First-principles data

| Compound | Symmetry | System | Method | Remark | Result | expt. |
|---|---|---|---|---|---|---|
| TaRu3Ni3Al5 | P4mm | - | BEEF-vdW | - | density of states within about 0.4 eV of the Fermi energy 0.527 states/eV per atom | - |
| In₂HfO₅ | - | (001) film, thickness: approx. 11 Å, indexing: ordered cell, substitution: Ga for outermost In | rev-vdW-DF2 | - | E_vac − E_CBM 4.91 eV | - |
| Ba₅ZnIn₂ | - | (010) film, thickness: approx. 7 Å, indexing: ordered cell, substitution: La for outermost Ba | GGA-PBEsol | - | E_vac − EF 2.60 eV | - |
| lanthanum monogermanide (LaGe) | Cmcm | (100) facet, film thickness 4.5 Å | PET-OMat-S (machine-learned potential) | - | surface energy σ 0.97 J/m2 | - |
| bismuth niobate (BiNbO₄) | P1̄ | - | B3LYP | - | calculated maximum gap around the Fermi energy 4.357 eV; calculated energy of the lowest unoccupied state relative to the highest occupied state 4.357 eV | band gap = 3.36 eV (powder, diffuse reflectance) |
| Hf2VS2Se4 | Cm | - | rev-vdW-DF2 | - | formation energy per atom -1.20 eV/atom | - |
| Ga₂SiO₅ | Cmcm | - | HSE | - | reciprocal of the direction-averaged inverse hole effective mass 1.419 mₑ | - |
| Zr3Ni8Al | Cm | - | GGA-PBEsol | - | density of states within about 0.4 eV of the Fermi energy 0.780 states/eV per atom | - |
| Ca₃Au₂AgIn₃ | P6̄2m | (101̄0) facet, film thickness 6.8 Å | GGA-PBEsol | doubtful | density of states within about 0.2 eV of the Fermi energy 0.575 states/eV per atom | - |
| YAgAl | P6̄m2 | (112̄0) facet, film thickness 9.1 Å | HSE | doubtful: the cells may differ in a second way, such as a distortion that only some of them made, so their differences needn't come from the stated change | density of states within about 0.2 eV of the Fermi energy 0.603 states/eV per atom | - |
| CaMg₅As₄ | P3̄m1 | (112̄0) facet, film thickness 4.3 Å | r²SCAN | - | surface energy σ 0.78 J/m2 | - |
| InGaPAs | Pmm2 | - | GGA-PBEsol | - | atomic volume 23.9 Å³/atom | - |
| Sc₄Pt₂NiZn | R3̄m | Ta(Sc) (14-fold site), 1 out of 16 | r²SCAN | - | density of states within about 0.4 eV of the Fermi energy 0.633 states/eV per atom | - |
| In₆PAs₂Sb₃ | Cm | V(As)[0] (site 2 of 2), 24-site supercell | r²SCAN | - | calculated energy of the lowest unoccupied state relative to the highest occupied state 0.000 eV | - |
| α-protactinium | - | Sc(Pa), 1 out of 32 | HSE | doubtful: it includes the strain energy of another functional's geometry | substitutional energy 0.59 eV | - |
| Ca2Cu3Zn | Fmmm | Zr substituting for Ca (next to 10 Cu and 2 Zn), 1 in 12 | r²SCAN | - | density of states within about 0.4 eV of the Fermi energy 0.515 states/eV per atom | - |
| LaScCu₄ | P6/mmm | (101̄0) facet, film thickness 7.3 Å | GGA-PBEsol | - | E_vac − EF 3.90 eV | - |
| KNa₂P | Pmmn | Pᵢ[0], pure-element reservoirs, 32-atom supercell | r²SCAN | - | E_form 0.22 eV | - |
| ScRh₆Ga₅ | Cmmm | (010) facet, film thickness 12.8 Å | MS0 | - | density of states within about 0.2 eV of the Fermi energy 0.398 states/eV per atom | - |
| Al₂InGaTeSe₃ | Pm | - | PET-MAD-S 1.6+D3(BJ) (machine-learned potential) | - | formation energy per atom -0.65 eV/atom | - |
| Hf₄Ti₂CN₅ | P1 | V(Hf)[0] (site 2 of 4), 24-site supercell | HSE | - | density of states within about 0.4 eV of the Fermi energy 0.220 states/eV per atom | - |
| V₂MoAu | P4/mmm | neutral vanadium-on-Mo antisite, pure-element reservoirs, 32-atom supercell | HSE | doubtful: it includes the strain energy of another functional's geometry | E_form -0.08 eV | - |
| Ba2GeTe5 | Cm | neutral Te interstitial, 32-atom cell, from the pure elements | vdW-DF | doubtful: it includes the strain energy of another functional's geometry | E_form 0.70 eV | - |
| CrMoAs2 | Pmc21 | (010) surface, 18.7 Å film | LDA | doubtful: it includes the strain energy of another functional's geometry | surface energy σ 2.56 J/m2 | - |
| PbSi₂C₃ | P3m1 | P(Si) (site 1 of 4), 1 out of 12 | r²SCAN | - | calculated maximum gap around the Fermi energy 0.257 eV; calculated energy of the lowest unoccupied state relative to the highest occupied state 0.000 eV | - |
| La2SiBr2 | C2/m | - | EV93 | - | calculated bandgap 0.52 eV | - |
| Mg3Ge2 | P43212 | (100) surface, 10.6 Å film | GGA-PBEsol | - | average nearest-neighbor distance 2.698 Å; geometric slab thickness excluding atomic radii 10.17 Å; minimum atomic pair distance r_min 2.574 Å | - |
| B2 PdCu | Pm3̄m | Hf(Cu), with 25% hafnium | r²SCAN | - | a-axis lattice constant 3.061 Å; average distance from the impurity site to the 8 nearest atoms 2.651 Å; relative variation of the volume per atom 8.041 % | - |
| Al₂B₃As₃Sb₂ | Imm2 | (010) facet, film thickness 3.7 Å | GGA-PBEsol | doubtful: the cells may differ in a second way, such as a distortion that only some of them made, so their differences needn't come from the stated change | E_vac − EF 4.67 eV | - |
| Nb3VGa2C2 | P3m1 | - | GGA-PBEsol | - | atomic volume 13.6 Å³/atom | - |
| Zr₂Ru₃PdSi₃ | Amm2 | V(Si)[0] (next to 1 Pd, 6 Ru and 2 Zr), 36-site supercell | r²SCAN | - | density of states within about 0.4 eV of the Fermi energy 0.519 states/eV per atom | - |
| Ti₃HfCN₃ | Amm2 | - | SevenNet-l3i5 (machine-learned potential) | - | incompressibility 262 GPa | - |